First-principles data

crystal  symmetry  system  functional  remark  result  experiment
Nb₂Mo  I4/mmm, tetragonal  (001) slab, 14.6 Å thick layer  WC  doubtful: it includes the strain energy of another functional's geometry  surface energy 2.81 J/m²  -
2H-copper aluminum oxide  P6₃/mmc, hexagonal  P_Al, substitution level 1/8  HSE06 hybrid DFT  -  computed widest gap near the Fermi level 2.266 eV; computed gap between filled and empty levels 2.266 eV  -
CsAcS₂  R-3m, rhombohedral  As_S, substitution level 1/14  TASK  -  net spin moment of the cell 0.997 μB; largest spin moment on one atom 0.373 μB  -
Pd3Au8  C2/m  (001) surface, 9.9 Å film  DFT (PBEsol)  -  work function 5.25 eV  -
BaAl₂Ge₂  Fmmm, orthorhombic  -  DFT (PBEsol)  -  elastic Debye temperature 276.1 K  -
Ba₂Ag₂CoO₂Se₂  I4/mmm, tetragonal  (100) slab, 6.0 Å thick layer  DFT (PBEsol)  -  mean distance to the nearest neighbour 2.372 Å; distance between the film's outermost nuclei 4.924 Å; shortest distance between two atoms 1.835 Å  -
Pd12Ag3Cu  P4/mmm  neutral Pd-on-Ag antisite (site 1 of 2), 32-atom cell, from the pure elements  DFT (PBEsol)  -  defect formation energy 0.10 eV  -
V₅Ru₂  C2/m, monoclinic  (100) slab, 9.3 Å thick layer  BEEF-vdW  -  density of states within about 0.2 eV of the Fermi level 1.107 states/eV per atom  -
SnPt₃S₅Te₃  P1, triclinic  Se_Te (site 3 of 3), substitution level 1/6  mBEEF  -  density of states within about 0.4 eV of the Fermi level 0.156 states/eV per atom  -
MgY2Sn9  P4/mmm  neutral Y vacancy, 24-atom cell  r2SCAN meta-GGA  -  mean outward shift of the defect site's first shell of neighbours -0.104 Å; largest shift of a host atom 0.316 Å  -
Ca2Cu3O5  Cmmm  Ba substituting for Ca, 1 in 8  HSE06 hybrid DFT  -  density of states within about 0.4 eV of the Fermi level 0.202 states/eV per atom  -
YInSe₂  R3m, rhombohedral  neutral Oᵢ, supercell of 28 atoms  DD-r2SCANH  -  computed widest gap near the Fermi level 1.624 eV; computed gap between filled and empty levels 1.624 eV  -
La4Co3PdGe4N4  I-42m  -  r2SCAN meta-GGA  -  energy of formation -0.95 eV per atom  -
magnesium telluride  R-3m, rhombohedral  -  DFT-LDA  -  volume 30.9 Å³ per atom  MgTe (P63mc): volume = 33.00 Å³/atom (diffraction)
3C-silicon carbide  F-43m, cubic  Cd_Si, substitution level 1/27  r2SCAN meta-GGA  -  lattice constant a 4.383 Å; mean distance from the doped site to its 4 nearest neighbours 2.157 Å; change in volume per atom 1.851 %  -
ordered Mg₀.₂Zn₀.₈O  R3m, rhombohedral  N_O (site 4 of 5), 6.67% N doping  r2SCAN meta-GGA  doubtful  net spin moment of the cell 1 μB; largest spin moment on one atom 0.485 μB  -